ordered Hf0.5Ti0.5O2 (P21/c, monoclinic); DFT (PBE); V/N 11.7 Å³/atom
In3AsP2 (P4mm, tetragonal); GFN1-xTB (tight binding); V/N 20.2 Å³/atom
ZrHfSr4O8 (P2/m, monoclinic); SevenNet-l3i5 (machine-learned potential); V/N 15.3 Å³/atom
TeSe (C2, monoclinic); DFT (LDA); V/N 27.1 Å³/atom
Al3NiPt (P3m1, trigonal); DFT (PBE); V/N 15.2 Å³/atom
Pb2GaHg2Pt (R-3m, rhombohedral); DFT (PBE); V/N 26.4 Å³/atom
NiCoFe (P3m1, trigonal); DFT (PBEsol); V/N 10.6 Å³/atom
α-GeSe; rev-vdW-DF2; V/N 23.4 Å³/atom [expt.: volume = 22.57 Å³/atom (diffraction)]